DFT results

Within PBE, ordered NbAs0.5P0.5 (Cm) is found to have a density of states within about 0.4 eV of the Fermi level of 0.297 states/eV per atom.
Within vdW-DF2, a neutral V_S center in a sheet of GaS (36-atom cell) is found to have an ionization potential of 5.92 eV.
Within r2SCAN, Na3As-type Na3P (remark: doubtful: it includes the strain energy of another functional's geometry) is found to have a formation energy of -0.47 eV per atom. In experiments on it, the formation enthalpy is -32 kcal/mol (Na3As type).
Ga3SbAs2 (P3m1) was studied in PET-MAD-S 1.6 (machine-learned potential), where its volume equals 24.8 Å³ per atom.
Within MACE-MPA-0+D3(BJ) (machine-learned potential), ZnCdHfGeO6 (R3) is found to have a volume of 11.2 Å³ per atom.
ordered Ga0.75Al0.25As (R3m) was studied in PBE, where its theoretical widest gap near the Fermi level equals 0.622 eV and its theoretical gap between filled and empty levels equals 0.622 eV. In experiments on Ga0.75Al0.25As (alloy, F-43m), the band gap is 1.81 eV (film, 300 K, direct, reflectivity).
Within PET-OMAD-S (machine-learned potential), a neutral V_C center in Ti2CN (R-3m) (28-atom cell, from the pure elements) is found to have a formation energy of 1.21 eV.
The (1 0 0) facet of Mg4PdZn (C2/m) (15.1 Å film) was studied in PBE, where its density of states within about 0.2 eV of the Fermi level equals 0.314 states/eV per atom.
MgGeO3 (C2/m) was studied in MACE-MPA-0 (machine-learned potential), where its volume equals 10.5 Å³ per atom. When MgGeO3 (C2/c) is measured, the volume is 10.88 Å³/atom (293 K, diffraction).
The (11-20) facet of HfTiVN3 (P3m1) (4.6 Å film) was studied in r2SCAN+rVV10 (remark: doubtful), where its work function equals 3.54 eV.
Within rSCAN, the (100) surface of Pb2SSe (Pmn21) (8.6 Å film) is found to have an ionization potential of 4.71 eV.
A neutral V_Te center in PtSeTe (P3m1) (27-atom cell) was studied in PBE, where its mean outward shift of the defect site's first shell of neighbours equals 0.022 Å and its largest shift of a host atom equals 0.089 Å.
A Ni_V center in VMoN2 (P63/mmc) (1 in 8) was studied in MACE-MPA-0 (machine-learned potential), where its substitution energy equals 2.45 eV.
Within r2SCAN, a Cd_Ga center in Au2InGa2 (P63/mmc) (25% Cd) is found to have a density of states within about 0.4 eV of the Fermi level of 0.337 states/eV per atom.
Within PBEsol, the (11-20) surface of BeGeAs2 (P3m1) (5.7 Å film) is found to have a work function of 5.33 eV.
A sheet of alpha-HgI2 (P42/nmc) (2 layers) was studied in LDA, where its electron affinity equals 4.44 eV.
Within PBE, the (1 1 0) facet of FePt2Ni (P4/mmm) (5.8 Å film) is found to have a surface energy of 2.08 J/m².
The (100) surface of TaNbSe8 (P422) (12.0 Å film) was studied in PBE, where its surface energy equals 0.07 J/m².
Within PBEsol, Cs2TeBr3Cl3 (Fmm2) is found to have a hole mass (harmonic mean over directions) of 1.540 m_e, a shear modulus (Hill average) of 6.24 GPa, a Young's modulus (Hill average) of 15.75 GPa, a highest zone-centre vibration of the computed cell of 255.5 cm⁻¹, an energy of mixing from Cs2TeCl6 and Cs2TeBr6 in the Fm-3m structure of 3.692 meV/atom and a Poisson's ratio (Hill average) of 0.261.
Within PET-OMat-S (machine-learned potential), Al3Ga3As2Sb4 (C222) is found to have a bulk modulus of 50 GPa.
rutile MoO2 was studied in PBEsol, where its density of states within about 0.2 eV of the Fermi level equals 0.524 states/eV per atom, its spin polarisation near the Fermi level equals 32.26 % and its largest spin moment on one atom equals 1.029 μB.
A Zn_Ga center in ordered Al1.5Ga0.5O3 (R3) (1 in 4) was studied in PBE (remark: doubtful: it includes the strain energy of another functional's geometry), where its substitution energy equals 2.90 eV.
Within LDA, a neutral V_Se center (site 1 of 4) in ordered Ta0.5Nb0.5WSe4 (Pmm2) (24-atom cell) is found to have a density of states within about 0.4 eV of the Fermi level of 0.231 states/eV per atom.
A two-dimensional structure of BN (Fmm2) (1 layer) was studied in LDA, where its theoretical smallest direct gap equals 4.602 eV. In the lab, BN (hexagonal (layered), P63/mmc) shows a smallest direct gap of 6.42 eV (film, 300 K, photocurrent excitation spectroscopy).